Simulation summary

compound & symmetry & functional & remark & result & experiment \\
\hline
wolframite-type MgMoO₄ & P2/c, no. 13 & PBEsol & - & one-third of the trace of the high-frequency dielectric tensor 4.859; polarization-averaged long-wavelength refractive index 2.204 & MgMoO4 (C2/m): refractive index = 1.82 (powder, at 589 nm, least principal value, grain immersion in white light) \\
Ba4SbTe2Cl & I4/mmm & N12 & doubtful & one-third of the trace of the high-frequency dielectric tensor 6.680; polarization-averaged long-wavelength refractive index 2.585 & - \\
ZnIn2SeS3 & Cm & PBEsol & doubtful & one-third of the trace of the high-frequency dielectric tensor 6.889; polarization-averaged long-wavelength refractive index 2.625 & - \\
NaAu₃TiTe₄ (sodium gold titanium telluride) & P4̄3m, no. 215 & PBEsol & doubtful & one-third of the trace of the high-frequency dielectric tensor 10.62; polarization-averaged long-wavelength refractive index 3.259 & - \\
Ir₂As₂TeSe & P2₁, no. 4 & HLE16 & doubtful & one-third of the trace of the high-frequency dielectric tensor 20.98; polarization-averaged long-wavelength refractive index 4.580 & - \\
Sc₂CdS₄ thiospinel & - & PBEsol & doubtful & one-third of the trace of the high-frequency dielectric tensor 7.677; polarization-averaged long-wavelength refractive index 2.771 & - \\
Hg₈N₄I₃Cl & P3̄m1, no. 164 & PBEsol & doubtful & one-third of the trace of the high-frequency dielectric tensor 6.149; polarization-averaged long-wavelength refractive index 2.480 & - \\
Ca₂SiGeO₆ & Fm3̄m, no. 225 & EV93 & - & one-third of the trace of the high-frequency dielectric tensor 3.879; polarization-averaged long-wavelength refractive index 1.970; Δn (n_e − n_o) 0.000 & - \\